{"compound": "VIr₇", "space_group": "No. 187", "method": "PBEsol", "atomic volume [Å³/atom]": 13.9}
{"compound": "K₆Fe₂O₅", "space_group": "No. 8", "system": "-0.8% uniaxial strain along [001]", "method": "HSE06", "c lattice constant [Å]": 6.646, "ρ [g/cm^3]": 2.682}
{"compound": "VMn₂Ge", "space_group": "No. 123", "system": "+2.4% biaxial strain in the (100) plane", "method": "LDA", "net magnetization [μB/atom]": 0.21}
{"compound": "VCo2", "space_group": "Fd-3m", "method": "PBEsol+SOC", "DOS near E_F (about ±0.2 eV) [states/eV per atom]": 1.937}
{"compound": "SbS₂", "space_group": "No. 12", "system": "-3% biaxial strain in the (001) plane", "method": "rev-vdW-DF2", "electron band mass [mₑ]": 0.30}
{"compound": "Li₂CuPS₄", "space_group": "No. 121", "method": "WC", "hole effective mass m_h* harmonically averaged over directions [mₑ]": 1.871}
{"compound": "ordered Nb₂In₀.₅Al₀.₅C", "space_group": "No. 187", "system": "on the lattice of V4InAlC2", "method": "MS2", "DOS near E_F (about ±0.2 eV) [states/eV per atom]": 0.349}
{"compound": "1T-TaTe₂", "space_group": "No. 164", "method": "LDA (VWN)", "remark": "doubtful: it includes the strain energy of another functional's geometry", "energy difference ΔE with respect to the P63/mmc phase [meV/atom]": 12.76}
{"compound": "WGeO₄", "space_group": "No. 52", "system": "+2% biaxial strain in the (001) plane", "method": "PBEsol", "atomic volume [Å³/atom]": 13.4}
{"compound": "Pt₆Ag₂Zn", "space_group": "No. 69", "system": "+2.4% biaxial strain in the (001) plane", "method": "PET-OMAD-S (machine-learned potential)", "atomic volume [Å³/atom]": 15.3}
{"compound": "ZrPtS₄", "space_group": "No. 2", "method": "HSE03+SOC", "computed electronic band gap [eV]": 1.84}
{"compound": "orthorhombic CsPbBr₃", "system": "+2% uniaxial strain along [001], other dimensions held", "method": "DD-r2SCANH", "computed min. direct gap [eV]": 4.839}
{"compound": "Ca₂ZrS₂Se₂", "space_group": "No. 139", "system": "at 2 GPa", "method": "PBEsol", "DOS near E_F (about ±0.2 eV) [states/eV per atom]": 0.125}
{"compound": "ZrGe", "space_group": "F-43m", "method": "PET-OMAD-S (machine-learned potential)", "formation energy [eV per atom]": 0.29}
{"compound": "Ti3Mo4", "space_group": "I4/mmm", "method": "r2SCAN", "DOS near E_F (about ±0.2 eV) [states/eV per atom]": 0.995}
{"compound": "La2SiO2", "space_group": "I4/mmm", "method": "HSE06", "bulk elastic modulus [GPa]": 59}
{"compound": "InBi", "space_group": "No. 129", "system": "-2.4% biaxial strain in the (100) plane", "method": "HSE06", "remark": "doubtful", "DOS near E_F (about ±0.2 eV) [states/eV per atom]": 0.131}
{"compound": "CsMnCl3", "space_group": "Pm-3m", "system": "+1.5% biaxial strain in the (001) plane", "method": "HLE17", "max. atomic spin moment m_s [Bohr magnetons]": 4.586}
{"compound": "Cu2TiSe2Te", "space_group": "Imm2", "system": "+3% biaxial strain in the (001) plane, other dimensions held", "method": "SCAN+rVV10", "electron band mass [mₑ]": 1.14}
{"compound": "body-centered tetragonal In", "method": "r2SCAN", "stiffness matrix element C44 [GPa]": 2.83, "measured": "C44 6.51 GPa (single crystal, 300 K)"}
{"compound": "PtAsS", "space_group": "P213", "method": "PBEsol", "DOS near E_F (about ±0.4 eV) [states/eV per atom]": 0.471}
{"compound": "Au₂GaSn₂", "space_group": "No. 36", "method": "HSE12s", "DOS near E_F (about ±0.2 eV) [states/eV per atom]": 0.225}
{"compound": "InAl3N4", "space_group": "Pm", "system": "+3% biaxial strain in the (001) plane, other dimensions held", "method": "optB88-vdW", "computed min. direct gap [eV]": 1.995}
{"compound": "PbGeSi", "space_group": "No. 164", "method": "SevenNet-l3i5 (machine-learned potential)", "modulus of rigidity (Hill average) [GPa]": 9.44, "VRH Young's modulus [GPa]": 26.62, "stiffness matrix element C11 [GPa]": 71.79, "stiffness matrix element C12 [GPa]": 32.62, "stiffness matrix element C13 [GPa]": 36.97, "stiffness matrix element C33 [GPa]": 87.97}
{"compound": "CsInCdCl₆", "space_group": "No. 149", "method": "PBEsol", "electron band mass [mₑ]": 0.64}
{"compound": "Cu₂MgCl₄", "space_group": "No. 40", "method": "r2SCAN", "remark": "doubtful: it includes the strain energy of another functional's geometry", "formation energy [eV per atom]": -1.17}
{"compound": "CrNi₃Te₄", "space_group": "No. 160", "system": "spins parallel", "method": "AM05", "DOS near E_F (about ±0.4 eV) [states/eV per atom]": 0.763, "DOS spin polarization near E_F [%]": -12.74, "max. atomic spin moment m_s [Bohr magnetons]": 1.097}
{"compound": "Pd₅Ni₇", "space_group": "No. 65", "method": "r2SCAN", "ρ [g/cm^3]": 10.32, "mean distance to the closest neighbouring atom [Å]": 2.520, "a-axis length [Å]": 5.262, "b-axis lattice constant [Å]": 15.81, "c lattice constant [Å]": 3.646, "average of the 12 shortest interatomic distances from the Pd site [Å]": 2.650}
{"compound": "BaAl2O4", "space_group": "P6322", "system": "+1.2% biaxial strain in the (0001) plane", "method": "LDA", "computed electronic band gap [eV]": 3.72, "measured": "BaAl2O4 (P63): optical gap 6.5 eV (roughly, at 10 K, by ultraviolet excitation spectroscopy, on a powder)"}
{"compound": "LaPdP", "space_group": "No. 194", "method": "PET-OMAD-S (machine-learned potential)", "modulus of rigidity (Hill average) [GPa]": 45.22, "VRH Young's modulus [GPa]": 119.2, "stiffness matrix element C11 [GPa]": 194.3, "stiffness matrix element C12 [GPa]": 91.19, "stiffness matrix element C13 [GPa]": 75.07, "stiffness matrix element C33 [GPa]": 135.3}
{"compound": "HfTa₂C", "space_group": "No. 65", "system": "Cmmm order with 67% unlike pairs", "method": "r2SCAN", "computed electronic band gap [eV]": 0.00}
{"compound": "Pd2PtNi9", "space_group": "P4/mmm", "method": "PBEsol+DMFT", "maximum long-time d-shell magnetic moment in the paramagnetic phase [Bohr magnetons]": 0.432, "maximum equal-time d-shell moment [Bohr magnetons]": 1.056, "mass enhancement factor": 2.364}